{"compound": "rhombohedral YWN₃", "space_group": "R3c", "method": "DFT (r2SCAN)", "remark": "without LO-TO splitting", "top zone-centre optical mode [cm^-1]": 984}
{"compound": "hexagonal W₃Te₄", "space_group": "P6₃/m", "method": "DFT-PBEsol", "remark": "without LO-TO splitting", "top zone-centre optical mode [cm^-1]": 205}
{"compound": "rhombohedral Al₂TeSe", "space_group": "R3m", "method": "MACE-MPA-0+D3(BJ) (machine-learned potential)", "remark": "without LO-TO splitting", "top zone-centre optical mode [cm^-1]": 402}
{"compound": "orthorhombic Sr₂Zn₄InGaGe₂", "space_group": "Amm2", "method": "hybrid DFT (HSE06)", "remark": "without LO-TO splitting", "top zone-centre optical mode [cm^-1]": 224}
{"compound": "cubic TiPtSi", "space_group": "F4̄3m", "system": "(001) plane strained biaxially by -0.5%", "method": "DFT-PBEsol", "remark": "without LO-TO splitting", "top zone-centre optical mode [cm^-1]": 300}
{"compound": "rhombohedral KYSTe", "space_group": "R3m", "method": "HISS", "remark": "without LO-TO splitting", "top zone-centre optical mode [cm^-1]": 247}
{"compound": "triclinic Na₂HgBr₂I₂", "space_group": "P1", "system": "at the lattice parameters of Ag₂HgBr₂I₂", "method": "PET-OMat-S (machine-learned potential)", "remark": "without LO-TO splitting", "top zone-centre optical mode [cm^-1]": 162}
{"compound": "hexagonal Pt₅In", "space_group": "P6̄2m", "method": "hybrid DFT (HSE06)", "remark": "without LO-TO splitting", "top zone-centre optical mode [cm^-1]": 174}
{"compound": "Au2BrI", "space_group": "P42cm", "method": "MACE-MPA-0+D3(BJ) (machine-learned potential)", "remark": "without LO-TO splitting", "top zone-centre optical mode [cm^-1]": 219}
{"compound": "monoclinic Ca₆Se₃O₂", "space_group": "C2/m", "method": "hybrid DFT (HSE06)", "remark": "without LO-TO splitting", "top zone-centre optical mode [cm^-1]": 315}
{"compound": "tetragonal SnGe₄C", "space_group": "I4̄m2", "system": "at 3 gigapascals", "method": "DFT (r2SCAN)", "remark": "without LO-TO splitting", "top zone-centre optical mode [cm^-1]": 511}
{"compound": "tetragonal tantalum phosphide (TaP)", "space_group": "I4₁md", "system": "(001)-plane biaxial strain: +1.6%, cell clamped out of plane", "lab value": "unstrained TaP (non-centrosymmetric body-centred tetragonal (NbAs type), I41md): highest zone-centre phonon 410.9 cm⁻¹ (single crystal, 300 K, polarized micro-Raman)", "method": "DFT (LDA)", "remark": "without LO-TO splitting", "top zone-centre optical mode [cm^-1]": 400}
{"compound": "orthorhombic Y₂Ir₂Cu", "space_group": "Immm", "method": "hybrid DFT (HSE06)", "remark": "without LO-TO splitting", "top zone-centre optical mode [cm^-1]": 206}
{"compound": "rhombohedral BaSrICl₃", "space_group": "R3m", "method": "DFT-PBEsol", "remark": "without LO-TO splitting", "top zone-centre optical mode [cm^-1]": 190}
{"compound": "trigonal La₂AgGa₃", "space_group": "P3m1", "system": "at 1.5 gigapascals", "method": "MACE-MPA-0 (machine-learned potential)", "remark": "without LO-TO splitting", "top zone-centre optical mode [cm^-1]": 177}
{"compound": "SrLaLiSSe2", "space_group": "Cmcm", "method": "DFT (r2SCAN)", "remark": "without LO-TO splitting", "top zone-centre optical mode [cm^-1]": 423}